Relaxed structures from a DFT study of interstitial Li in SrBi2Ta2O9 (Cmc21)

They can include metastable forms and reference structures, such as a clean host or a free molecule. Learned potentials proposed many of the starting structures, and made any amorphous part.

A periodic cell (Bi16LiO72Sr8Ta16, net moment 1 μB), relaxed in HSE06 with forces of up to 0.11 eV/Å left:
113
Lattice="0 0 -11.1166 0 11.1055 -5.5583 12.5713 -2.7764 0" pbc="T T T"
O 10.452 8.385 -15.502
O 1.689 8.365 -15.432
O 6.26 8.495 -15.127
O 12.56 3.939 -14.103
O 8.65 4.546 -14.139
O 3.933 7.339 -14.132
Ta 10.498 4.182 -14.028
Ta 2.087 6.962 -14.038
Sr 0.025 9.73 -14.03
Bi 5.005 3.911 -13.603
Bi 5.06 9.547 -13.521
Bi 7.491 6.656 -13.427
O 1.637 2.747 -12.667
O 10.48 2.728 -12.725
O 2.053 5.537 -12.703
O 10.885 5.518 -12.653
O 1.688 8.312 -12.653
O 10.449 8.277 -12.722
O 6.168 2.536 -12.463
O 6.236 8.186 -12.352
O 6.275 5.293 -12.322
O 3.87 3.746 -11.446
O 8.644 1.015 -11.336
O 12.564 1.645 -11.294
Ta 2.023 4.158 -11.27
O 8.663 6.497 -11.327
Sr 0.024 6.94 -11.255
O 12.553 7.179 -11.319
O 3.94 9.341 -11.31
Ta 2.072 9.712 -11.261
Sr 0.015 1.372 -11.232
Ta 10.478 1.379 -11.245
Ta 10.521 6.941 -11.248
Bi 7.572 -1.188 -10.693
Bi 5.047 1.544 -10.748
Li 5.227 4.555 -10.668
Bi 4.971 7.344 -10.703
Bi 7.806 4.418 -10.624
O 2.087 0.035 -9.918
O 10.891 0.04 -9.876
O 1.68 2.806 -9.873
O 10.459 2.838 -9.947
O 2.13 5.582 -9.923
O 10.898 5.586 -9.875
O 1.681 8.356 -9.881
O 10.463 8.378 -9.948
O 6.144 3.074 -9.759
O 6.333 0.16 -9.576
O 6.367 5.723 -9.643
O 6.264 8.528 -9.55
O 8.662 -0.953 -8.56
O 8.677 4.565 -8.572
O 3.93 7.383 -8.554
O 12.551 -1.634 -8.528
Ta 10.51 -1.375 -8.467
Ta 2.098 1.408 -8.482
O 3.936 1.778 -8.545
O 12.568 3.912 -8.543
Sr 0.028 4.166 -8.461
Ta 10.551 4.175 -8.452
Ta 2.098 6.96 -8.476
Sr 0.032 9.738 -8.458
Bi 7.613 1.151 -7.898
Bi 7.5 6.762 -7.927
Bi 5.003 9.55 -7.855
Bi 4.983 3.923 -7.818
O 10.479 2.724 -7.169
O 10.475 8.279 -7.166
O 2.086 -0.027 -7.137
O 10.903 -0.033 -7.091
O 1.674 2.754 -7.097
O 2.103 5.528 -7.144
O 10.907 5.518 -7.087
O 1.668 8.303 -7.096
O 6.346 -0.154 -6.798
O 6.275 2.613 -6.815
O 6.296 5.412 -6.787
O 6.245 8.19 -6.778
O 8.664 0.991 -5.821
O 12.567 1.646 -5.757
O 3.929 3.76 -5.796
O 8.65 6.548 -5.804
O 3.926 9.344 -5.794
Sr 0.031 1.377 -5.689
Ta 10.516 1.376 -5.684
Ta 2.068 4.155 -5.698
Sr 0.032 6.942 -5.663
Ta 10.485 6.934 -5.686
O 12.562 7.191 -5.74
Ta 2.068 9.714 -5.698
Bi 5.045 1.531 -5.163
Bi 7.564 4.38 -5.161
Bi 7.596 -1.183 -5.106
Bi 5.011 7.149 -5.121
O 2.052 0.03 -4.368
O 10.473 2.823 -4.387
O 2.096 5.589 -4.367
O 10.893 0.036 -4.318
O 1.666 2.817 -4.318
O 10.88 5.591 -4.317
O 6.27 2.912 -4.067
O 6.348 0.169 -4.019
O 6.298 5.679 -4.016
O 3.912 1.768 -3.074
O 12.551 -1.636 -2.988
O 8.66 -1.008 -3.033
Ta 10.507 -1.377 -2.903
Ta 2.064 1.408 -2.926
Sr 0.01 4.194 -2.908
Bi 7.548 1.213 -2.371
O 2.086 -0.022 -1.587
O 10.886 -0.029 -1.531
O 6.343 -0.155 -1.217

A periodic cell (Bi16LiO72Sr8Ta16, charge +1), relaxed in DD-RSH-CAM with forces of up to 0.13 eV/Å left:
113
Lattice="0 0 -11.1166 0 11.1055 -5.5583 12.5713 -2.7764 0" pbc="T T T"
O 1.683 8.359 -15.454
O 10.492 8.374 -15.505
O 6.225 8.538 -15.127
O 8.675 4.536 -14.153
O 3.896 7.325 -14.155
O 12.57 3.949 -14.121
Ta 10.512 4.183 -14.023
Ta 2.068 6.963 -14.023
Sr 0.001 9.734 -14.029
Bi 5.01 3.908 -13.552
Bi 5.067 9.55 -13.473
Bi 7.492 6.65 -13.375
O 10.518 2.734 -12.729
O 2.029 5.527 -12.727
O 10.891 5.519 -12.67
O 1.683 8.31 -12.672
O 10.488 8.283 -12.726
O 6.138 2.5 -12.471
O 6.202 8.152 -12.357
O 6.3 5.264 -12.32
O 8.672 1.021 -11.352
O 3.85 3.781 -11.438
Ta 2.014 4.165 -11.252
O 0.003 4.404 -11.318
O 8.685 6.5 -11.339
Sr -0.001 6.935 -11.251
O 12.56 7.165 -11.335
O 3.902 9.334 -11.326
Sr 12.567 -1.405 -11.231
Ta 10.494 1.38 -11.239
Ta 10.529 6.94 -11.243
Ta 2.054 9.712 -11.248
Bi 5.061 1.556 -10.701
Bi 4.977 7.358 -10.668
Bi 7.581 -1.177 -10.642
Bi 7.794 4.433 -10.581
Li 5.213 4.566 -10.642
O 10.499 2.825 -9.952
O 10.501 8.366 -9.953
O 2.057 0.038 -9.938
O 10.898 0.033 -9.894
O 1.677 2.8 -9.894
O 2.096 5.583 -9.942
O 10.896 5.581 -9.893
O 1.67 8.35 -9.902
O 6.114 3.113 -9.763
O 6.373 0.202 -9.579
O 6.385 5.75 -9.647
O 6.239 8.566 -9.556
O 8.687 -0.962 -8.579
O 3.901 1.763 -8.572
O 8.698 4.55 -8.583
O -0.001 6.705 -8.56
O 3.888 7.372 -8.575
O 12.56 -1.622 -8.544
Ta 10.523 -1.374 -8.461
Ta 2.08 1.41 -8.468
Sr 0.006 4.172 -8.461
Ta 2.075 6.965 -8.461
Sr 0.009 9.741 -8.457
Ta 10.557 4.176 -8.445
Bi 7.621 1.148 -7.854
Bi 7.497 6.75 -7.877
Bi 4.997 3.928 -7.769
Bi 5.014 9.542 -7.812
O 2.064 -0.04 -7.16
O 10.518 2.73 -7.174
O 2.072 5.517 -7.171
O 10.515 8.286 -7.172
O 10.907 -0.033 -7.108
O 1.675 2.75 -7.115
O 10.911 5.52 -7.103
O 1.665 8.302 -7.112
O 6.38 -0.186 -6.804
O 6.246 2.572 -6.816
O 6.326 5.372 -6.785
O 6.213 8.149 -6.785
O 8.69 0.999 -5.833
O 3.894 3.778 -5.815
O 0.005 4.406 -5.775
O 8.675 6.558 -5.825
O 12.57 7.177 -5.76
O 3.889 9.358 -5.814
Sr 0.009 1.375 -5.688
Ta 10.529 1.377 -5.679
Ta 2.051 4.159 -5.685
Sr 0.009 6.938 -5.662
Ta 10.498 6.936 -5.681
Ta 2.049 9.717 -5.684
Bi 7.604 -1.172 -5.055
Bi 5.056 1.539 -5.118
Bi 7.572 4.395 -5.106
Bi 5.021 7.152 -5.074
O 2.034 0.03 -4.389
O 10.513 2.812 -4.39
O 2.067 5.59 -4.387
O 10.901 0.032 -4.336
O 1.664 2.81 -4.34
O 10.883 5.584 -4.335
O 6.237 2.956 -4.071
O 6.386 0.209 -4.023
O 6.333 5.719 -4.014
O 8.688 -1.018 -3.051
O 3.88 1.762 -3.085
O 12.562 -1.623 -3.007
Ta 10.524 -1.374 -2.898
Ta 2.051 1.408 -2.913
Sr 12.564 1.419 -2.904
Bi 7.555 1.203 -2.32
O 2.058 -0.033 -1.613
O 1.654 2.745 -1.565
O 10.894 -0.029 -1.548
O 6.378 -0.193 -1.222

A periodic cell (Bi16LiO72Sr8Ta16, net moment 1 μB), relaxed in DD-RSH-CAM:
113
Lattice="0 0 -11.1166 0 11.1055 -5.5583 12.5713 -2.7764 0" pbc="T T T"
O 1.68 8.356 -15.451
O 10.481 8.365 -15.495
O 6.222 8.539 -15.129
O 8.675 4.543 -14.154
O 3.903 7.334 -14.151
O 12.561 3.951 -14.115
Ta 10.517 4.182 -14.031
Ta 2.064 6.962 -14.047
Sr 0.025 9.734 -14.047
Bi 4.998 3.897 -13.552
Bi 5.052 9.541 -13.471
Bi 7.494 6.647 -13.374
O 10.509 2.746 -12.718
O 10.893 5.53 -12.677
O 2.019 5.554 -12.694
O 1.675 8.322 -12.671
O 10.48 8.294 -12.715
O 6.131 2.493 -12.469
O 6.195 8.146 -12.362
O 6.311 5.253 -12.323
O 8.674 1.011 -11.357
O 3.864 3.786 -11.432
O 12.565 1.627 -11.306
Ta 2.015 4.16 -11.274
O 8.687 6.497 -11.334
Sr 0.023 6.932 -11.266
Ta 10.537 6.939 -11.25
O 12.556 7.167 -11.327
O 3.913 9.33 -11.326
Ta 2.053 9.71 -11.27
Sr 0.021 1.372 -11.248
Ta 10.502 1.379 -11.246
Bi 5.045 1.555 -10.68
Bi 4.962 7.361 -10.665
Bi 7.576 -1.174 -10.643
Bi 7.805 4.437 -10.583
Li 5.226 4.568 -10.644
O 2.047 0.019 -9.911
O 10.9 0.025 -9.9
O 1.676 2.795 -9.891
O 10.488 2.816 -9.939
O 2.084 5.57 -9.913
O 10.903 5.572 -9.901
O 1.671 8.349 -9.898
O 10.497 8.359 -9.942
O 6.119 3.106 -9.767
O 6.376 0.204 -9.579
O 6.39 5.743 -9.649
O 6.233 8.566 -9.561
O 8.688 -0.956 -8.582
O 3.909 1.764 -8.567
O 12.569 3.927 -8.552
O 8.706 4.566 -8.586
O 3.898 7.384 -8.571
O 12.554 -1.622 -8.536
Ta 10.528 -1.374 -8.469
Ta 2.079 1.407 -8.49
Sr 0.029 4.171 -8.477
Ta 10.57 4.175 -8.453
Ta 2.077 6.962 -8.483
Sr 0.03 9.741 -8.473
Bi 7.613 1.143 -7.85
Bi 7.491 6.743 -7.876
Bi 4.981 3.921 -7.777
Bi 4.998 9.538 -7.805
O 10.509 2.743 -7.162
O 10.506 8.298 -7.161
O 2.058 -0.013 -7.128
O 10.908 -0.022 -7.115
O 1.669 2.763 -7.116
O 2.066 5.546 -7.135
O 10.915 5.53 -7.11
O 1.656 8.315 -7.113
O 6.381 -0.197 -6.809
O 6.239 2.573 -6.82
O 6.329 5.364 -6.783
O 6.208 8.147 -6.785
O 8.69 0.996 -5.836
O 12.569 1.629 -5.768
O 3.902 3.771 -5.816
O 8.674 6.551 -5.832
O 12.561 7.18 -5.751
O 3.898 9.345 -5.812
Sr 0.033 1.376 -5.705
Ta 10.532 1.375 -5.687
Ta 2.049 4.155 -5.707
Sr 0.032 6.935 -5.68
Ta 10.504 6.934 -5.691
Ta 2.046 9.712 -5.707
Bi 7.6 -1.172 -5.059
Bi 5.045 1.543 -5.112
Bi 7.566 4.393 -5.103
Bi 5.008 7.158 -5.065
O 2.026 0.014 -4.361
O 10.503 2.804 -4.379
O 2.059 5.572 -4.358
O 10.903 0.025 -4.341
O 1.662 2.807 -4.336
O 10.884 5.578 -4.343
O 6.234 2.956 -4.074
O 6.388 0.212 -4.028
O 6.34 5.728 -4.013
O 8.69 -1.012 -3.055
O 3.891 1.768 -3.087
O 12.559 -1.62 -2.995
Ta 10.529 -1.376 -2.907
Ta 2.05 1.406 -2.936
Sr 0.016 4.196 -2.92
Bi 7.546 1.19 -2.317
O 2.053 -0.006 -1.579
O 10.895 -0.019 -1.556
O 1.652 2.759 -1.565
O 6.38 -0.201 -1.22
